First-principles data

Compound & Space group & Case & experimental value & Theory & Theoretical bandgap [eV] \\
\hline
delta′-dititanium nitride(1 1 0) surface & - & 4.4-Å-thick slab & - & DFT (PBE) & 0.0 \\
tetragonal intermetallic RuIn$_3$ & P4$_2$/mnm & - & - & DFT (r2SCAN) & 0.4 \\
CsCl-type NiMn(1 1 0) surface & - & 4.1-Å-thick slab & bulk NiMn (L1_0, P4/mmm): band gap = 0 eV (a metal, no gap) & WC & 0.0 \\
orthorhombic indium gallium aluminum phosphide In$_2$GaAlP$_4$ & Pmm2 & - & Al0.25Ga0.25In0.5P (alloy, F-43m): band gap = 2.25 eV (disordered alloy, at direct-indirect crossover composition) & HSE06@PBE & 1.9 \\
ZnTe & P63mc & (10-10) surface, 12.4 Å film & bulk ZnTe (F-43m): band gap = 2.39 eV (2 K) & PBE+D4 & 0.5 \\
rock-salt calcium monotelluride & Fm$\bar{3}$m & - & optical gap = 4.1 eV & hybrid DFT (HSE06) & 2.3 \\
orthorhombic silver tin telluride Ag$_2$SnTe$_3$(1 0 0) surface & Imm2 & 6.8-Å-thick slab & bulk Ag2SnTe3 (phase not stated): band gap = 0.08 eV (thermal gap, transport) & DFT (PBEsol) & 0.0 \\
AlTaO4 & C2/c & (010) surface, 10.0 Å film & - & HSE06@PBE & 5.1 \\
monoclinic TiGe$_2$O$_6$(0 0 1) surface & C2 & 11.6-Å-thick slab & - & DFT (PBEsol) & 3.5 \\
tetragonal hafnium tantalum carbide HfTa$_2$C$_3$(0 0 1) surface & I4/mmm & 6.7-Å-thick slab & - & r²SCAN+SOC & 0.0 \\
monoclinic Sb2SSeTe & No. 11 & (010) slab, 4.1 Å film & - & DFT (PBE) & 1.7 \\
trigonal Cd3SSeTe & No. 156 & (11-20) slab, 6.6 Å film & - & PBEsol+D3(BJ) & 1.4 \\
monoclinic ordered Mg$_{0.6}$Zn$_{0.4}$O(1 0 0) surface & C2/m & 8.7-Å-thick slab & - & DFT (PBE) & 0.0 \\
rhombohedral lanthanum aluminum hydride LaAlH$_6$(11$\bar{2}$0) surface & R$\bar{3}$m & 12.9-Å-thick slab & - & DFT (PBE) & 2.3 \\
rhombohedral Ta$_2$BP(11$\bar{2}$0) surface & R$\bar{3}$m & 5.0-Å-thick slab & - & DFT (PBEsol) & 0.0 \\
fluorite-type barium dichloride & - & - & - & HSEsol & 6.6 \\
hexagonal intermetallic NiFe(11$\bar{2}$0) surface & P$\bar{6}$m2 & 3.7-Å-thick slab & - & RPBE & 0.0 \\
orthorhombic ordered CdS$_{0.75}$Te$_{0.25}$ & Pmm2 & - & - & DFT (r2SCAN) & 0.9 \\
zinc-blende Si$_{0.5}$Ge$_{0.5}$(1 1 0) surface & F$\bar{4}$3m & H-capped slab of thickness 4.0 Å & Si0.5Ge0.5 (alloy, amorphous): optical gap = 1.43 eV (film, hydrogenated a-Si,Ge:H, about 50 at.% Ge, magnetron sputtered, Tauc plot) & DFT (PBE) & 2.2 \\
monoclinic Ge5SSeTe3 & Cm & - & - & PBE0@PBE & 1.5 \\
orthorhombic Cd$_2$Zn$_3$Se$_4$Te(1 0 0) surface & Imm2 & 8.5-Å-thick slab & - & LAK & 2.0 \\
orthorhombic GeS & Pnma & - & band gap = 1.77 eV (298 K) & HSE06@PBE & 1.7 \\
α-CdSO4 & Pmn21 & (100) surface, 6.6 Å film & - & PBE+D3(BJ) & 2.9 \\
body-centered tetragonal zinc monoxide(1 0 0) surface & - & 5.6-Å-thick slab & bulk ZnO (hexagonal, P63mc): band gap = 3.3 eV & HSE06@PBE & 3.1 \\